Calculated properties

formula	space group	system	theory	remark	result	experimental value
HfZrMo	-	(100) slab, about 8 Å thick	DFT-PBEsol	-	lattice parameter a 3.349 Å; length of lattice vector b 10.31 Å; average nearest-neighbor distance 2.728 Å; thickness d from the bottommost to the topmost atom 6.598 Å	-
LaFAt2	R3m	-	PET-MAD-S 1.6+D3(BJ) (machine-learned potential)	-	incompressibility 27 GPa	-
Ca₂IrSn₈	P4/mmm, tetragonal	Y-for-Ca substitution, 1 in 8	optB88-vdW	-	N(E) within ~0.4 eV of EF 0.397 states/eV per atom	-
Cd₂HgSeTe₂	C2, monoclinic	As-for-Te substitution, 1 in 8	DFT-r2SCAN	-	substitution energy E_sub 1.3 eV	-
ordered Ga₀.₄Al₀.₆As₀.₆Sb₀.₄	Imm2, orthorhombic	-	DFT (LDA)	-	me* 0.06 m_e	-
Si₂CN₄	Pc, monoclinic	Se-for-Si substitution, 1 in 8	TASK	-	calculated widest gap in the density of states around EF 3.560 eV; calculated energy of the lowest unoccupied state relative to the highest occupied state 3.560 eV	-
BaO₆Cl₂	Fdd2, orthorhombic	(010) face, 13.3 Å film	DFT-r2SCAN	-	calculated Eg (direct) 5.766 eV	-
LaYbO₃	Pnma, orthorhombic	(100) face, 6.0 Å film	MACE-MPA-0 (machine-learned potential)	-	surface energy σ 0.6 J m-2	-
BaZn2Si2	I4/mmm	-	DFT-PBEsol	-	E_form -0.4 eV atom⁻¹	-
ordered Mg₀.₆₂₅Zn₀.₃₇₅O	Pm, monoclinic	neutral O monovacancy (site 2 of 8), 32-atom cell, from the pure elements	DFT-HSE06	doubtful: it includes the strain energy of another functional's geometry	formation enthalpy 5.5 eV	-
Y₃Rh₂Au₃	-	(10-10) slab, about 12 Å thick (on the ordered crystal's own axes), with Pd for the outermost Rh	DFT-r2SCAN	-	WF 3.4 eV	-
ZrCuGeAs	P4/nmm, tetragonal	Zn-for-Cu substitution, 1 in 8	DFT-PBEsol	doubtful	substitution energy E_sub 0.6 eV	-
Ta₂AuAl	P4mm, tetragonal	(110) face, 4.0 Å film	DFT-r2SCAN	-	N(E) within ~0.2 eV of EF 0.863 states/eV per atom	-
Hf₂CrN₃	I4/mmm, tetragonal	(001) face, 13.1 Å film	MS-B86bl	-	N(E) within ~0.2 eV of EF 0.318 states/eV per atom; spin polarization ratio near the Fermi energy 11.52 %; maximum site-projected spin moment 2.872 Bohr magnetons	-
CaY3Bi4	P2/c	-	DFT-PBEsol	without LO-TO splitting	top zone-centre optical mode 178 1/cm	-
NaCdAs	Pnma	(001) surface, 4.0 Å film	DFT-r2SCAN	-	ionisation energy 3.3 eV	-
NiZn₂Al₆	P-62m, hexagonal	(10-10) face, 6.0 Å film	DFT-PBEsol	-	calculated band gap 0.0 eV	-
Fe₈Si	I4/mmm, tetragonal	-	rMS-RPBEl	-	calculated band gap 0.0 eV	-
Bi2O2Se	C2/c	-	vdW-DF2	doubtful: it includes the strain energy of another functional's geometry	E_form -0.8 eV atom⁻¹	Bi2O2Se (I4/mmm): formation enthalpy -437.7 kJ/mol (298 K, temperature dependence of measured decomposition pressure)
Sc2Te3	C2/c	(010) surface, 18.3 Å film	DFT-HSE06	-	calculated Eg (direct) 0.984 eV	-
Ti4MoBi	C2/m	(010) surface, 5.1 Å film	r2SCAN+SOC	-	WF 3.5 eV	-
ordered Ba₀.₂₅Sr₀.₂₅Ca₀.₅AuIn	C2/m, monoclinic	-	MACE-MPA-0 (machine-learned potential)	-	incompressibility 39 GPa	-
SrPd₂InSi	P4/nmm, tetragonal	(100) face, 6.5 Å film	DFT-HSE06	doubtful: it includes the strain energy of another functional's geometry	surface energy σ 0.9 J m-2	-
CaZn₂GaAl	I-4m2, tetragonal	Cd-for-Zn substitution, 1 in 10	HISS	-	N(E) within ~0.4 eV of EF 0.284 states/eV per atom	-